Calculations on Ga2Al3P2As3 (Imm2) with HSE06@PBE yield a calculated Eg^dir of 2.005 eV.
With GGA-PBE, we obtain for Pb2SbNbO6 (Pmm2) (remark: doubtful: it includes the strain energy of another functional's geometry) a heat of formation of -1.58 eV/atom.
With HSE, we obtain for hexagonal La2O3 ((0001) in-plane biaxial strain of +1%, no out-of-plane cell relaxation) a calculated Eg of 5.19 eV. Measurements on unstrained La2O3 (P-3m1) find a band gap of 5.5 eV (optical edge).
Calculations on AgCu2Ni (F-43m) with revPBE yield a cell volume per atom of 13.5 Å³/atom.
With GGA-PBE, we obtain for Cu2AsBr (P3m1) a near-Fermi-level density of states (DOS, window half-width ≈ 0.2 eV) of 0.381 states/eV per atom and a mean Fermi speed of 4.789 10⁵ m/s.
Calculations on MnWF6 (R-3) (+0.8% (0001) biaxial strain) with PW91 yield a near-Fermi-level density of states (DOS, window half-width ≈ 0.2 eV) of 0.838 states/eV per atom, a spin polarization around the Fermi energy of -100 % and a maximum local spin moment of 4.564 μ_B.
With GGA-PBE, we obtain for Hf9V3WAs (P63/mmc) a maximum local spin moment of 0.000 μ_B.
Calculations on HfZrTi2O8 (Pm) (+0.8% (001) biaxial strain) with GGA-PBE yield a cell volume per atom of 19.2 Å³/atom.
With PBE+D3(BJ), we obtain for VSnS2Se2 (P3m1) a cell parameter a of 3.533 Å, a lattice parameter c of 11.79 Å, a ρ of 5.103 g/cm3, a nearest-neighbor distance averaged over all atoms of 2.534 Å, a shortest center-to-vertex distance in the Sn coordination polyhedron of 2.545 Å and a longest Sn–neighbour distance in the first coordination sphere of 2.547 Å.
With SCAN, we obtain for BaPtF6 (R-3) a cell volume per atom of 15.9 Å³/atom.
With r²SCAN, we obtain for CsKH6PbO6 (R3) a cell volume per atom of 12.0 Å³/atom.
Calculations on CoPt2Ni (I-4m2) with EAM (force field) yield a cell volume per atom of 12.8 Å³/atom.
With GGA-PBEsol, we obtain for Ba2Zr2Ti3O12 (R-3) (uniaxial [11-20] strain of +1.5%) (remark: doubtful) a hole effective mass mh* harmonically averaged over directions of 2.227 m₀.
With GGA-PBEsol, we obtain for ZnBi (Pbca) ((001) in-plane biaxial strain of +1.6%, no out-of-plane cell relaxation) a near-Fermi-level density of states (DOS, window half-width ≈ 0.4 eV) of 0.164 states/eV per atom, a strain energy Es of 4.020 meV atom⁻¹ and an average in-plane normal stress (+ tensile, − compressive) of 1.596 GPa.
Calculations on K2SeBr6 (Fm-3m) (-0.5% biaxial strain in the (001) plane) with revPBE yield a calculated Eg of 1.47 eV.
Calculations on CsKHfF6 (P3m1) (+2.4% (0001) biaxial strain) with PET-OMat-S (machine-learned potential) yield a strain energy Es of 2.805 meV atom⁻¹ and an average in-plane normal stress (+ tensile, − compressive) of 0.945 GPa.
Calculations on AlB2N3 (Cm) (uniaxial [001] strain of -1%) with GGA-PBE (remark: without LO-TO splitting) yield a top zone-centre optical mode of 1289 1/cm.
With GGA-PBEsol, we obtain for AuCo4In3 (P-6m2) (under 5 GPa) a cell parameter a of 2.842 Å, a lattice parameter c of 17.76 Å, a ρ of 10.39 g/cm3 and a nearest-neighbor distance averaged over all atoms of 2.543 Å.
With Stillinger-Weber (force field), we obtain for Zn6STe5 (Cm) a cell volume per atom of 26.8 Å³/atom.
Calculations on Sc2InAlN4 (P2/m) with GGA-PBEsol (remark: without LO-TO splitting) yield a top zone-centre optical mode of 677 1/cm.
Calculations on Al2O3 (R-3) (-3% biaxial strain in the (0001) plane) with GGA-PBEsol (remark: doubtful) yield a hole effective mass mh* harmonically averaged over directions of 1.278 m₀.
Calculations on a 2D sheet of Bi3SbSe2Te4 (under an in-plane biaxial strain of +1.5%) with PBE0@PBE (remark: doubtful) yield an ionisation energy of 6.35 eV.
Calculations on PbSi3CGe3 (R3m) (at 1.5 GPa) with SCAN yield a near-Fermi-level density of states (DOS, window half-width ≈ 0.2 eV) of 0.144 states/eV per atom.
With GGA-PBEsol, we obtain for Ta2CoNiSi2 (R3m) (under +3.38% shear between [11-20] and [1-100]) a near-Fermi-level density of states (DOS, window half-width ≈ 0.2 eV) of 0.509 states/eV per atom, a strain energy Es of 5.269 meV atom⁻¹ and a shearing stress of 3.432 GPa.